First-principles data

[r2SCAN+rVV10] FeAlSb (P4/nmm): average volume per atom = 18.0 Å³/atom
[r²SCAN] monoclinic iron monoaluminide (FeAl) (P2₁/m): average volume per atom = 12.7 Å³/atom [experimental value: FeAl (Pm-3m): volume = 12.32 Å³/atom (diffraction)]
[r2SCAN+rVV10] trigonal BiCuSb₂ (P3̄): average volume per atom = 27.1 Å³/atom
[r2SCANh] orthorhombic PZO (PbZrO₃) (Pbam): average volume per atom = 14.3 Å³/atom [experimental value: volume = 14.25 Å³/atom (300 K, diffraction)]
[r2SCAN+rVV10] triclinic C₄₀F₃₇In₂₃ (P1): average volume per atom = 14.5 Å³/atom
[r2SCAN+rVV10] orthorhombic IrO₄Sn (Pmma): average volume per atom = 11.2 Å³/atom
[r²SCAN] tetragonal tungsten bronze Ba₃Nb₅O₁₅: average volume per atom = 13.8 Å³/atom
[r2SCAN+rVV10] orthorhombic Cu₂GeMgSe₄ (Pmn2₁): average volume per atom = 22.3 Å³/atom
[r2SCAN+rVV10] triclinic Bi₅Ge₄Hf (P1): average volume per atom = 28.4 Å³/atom
[r2SCAN+rVV10] tetragonal As₂Cr₂Mn (P4/nmm): average volume per atom = 16.0 Å³/atom
[HSE06] Fe3IrO6 (Ia-3): average volume per atom = 10.5 Å³/atom
[r2SCAN+rVV10] PdScAlTe5 (P-1): average volume per atom = 28.6 Å³/atom
[r²SCAN] monoclinic Cu₂Se₄Sr₃ (C2/m), spin polarization neglected: average volume per atom = 25.3 Å³/atom
[r²SCAN] rhombohedral GeO₃Pt (R3̄): average volume per atom = 18.3 Å³/atom
[r²SCAN] monoclinic BaGa₅Ti₃ (C2/m): average volume per atom = 19.5 Å³/atom
[r2SCAN+rVV10] orthorhombic IrSbZn₂ (Cmc2₁): average volume per atom = 17.1 Å³/atom
[r2SCAN+rVV10] triclinic Cu₃FS (P1̄): average volume per atom = 13.4 Å³/atom
[r2SCAN+U+rVV10] monoclinic NiO₅PY (P2₁/c): average volume per atom = 12.1 Å³/atom
[r2SCAN+rVV10] orthorhombic Ba₂OSiSr (Pnma): average volume per atom = 28.8 Å³/atom
[r²SCAN] LaNb3Ga2B4 (P2/c): average volume per atom = 14.8 Å³/atom
[r²SCAN] K4ZnTe3 (Pmc21), no spin: average volume per atom = 38.6 Å³/atom
[r2SCAN+rVV10] orthorhombic Ga₂Mg₂N₅P (Pna2₁): average volume per atom = 11.0 Å³/atom
[r2SCAN+U] rhombohedral BBrNi₃O₈ (R3̄m): average volume per atom = 11.7 Å³/atom
[r2SCAN+rVV10] triclinic AlBiMnSc₂ (P1): average volume per atom = 21.6 Å³/atom
[r2SCAN+rVV10] hexagonal barium chloride (BaCl₂) (P6̄2m): average volume per atom = 28.8 Å³/atom [experimental value: BaCl2 (Fm-3m): volume = 32.95 Å³/atom (diffraction)]
[r2SCAN+rVV10] monoclinic Mg₂Sc₂Te₅ (C2/m): average volume per atom = 29.7 Å³/atom
[r²SCAN] monoclinic Cu₂InLaO₅ (Pc): average volume per atom = 13.4 Å³/atom
[r²SCAN] orthorhombic In₃O₆Sc (Pcca): average volume per atom = 12.8 Å³/atom
[r²SCAN] trigonal AlInO (P3): average volume per atom = 16.1 Å³/atom
[r2SCAN+rVV10] trigonal O₆SiTeTl₂ (P3̄1c): average volume per atom = 15.9 Å³/atom
[r2SCAN+rVV10] BiSnTe3 (P-31m): average volume per atom = 36.1 Å³/atom
[r2SCAN+rVV10] CuHg3AlO5 (P-3m1): average volume per atom = 13.8 Å³/atom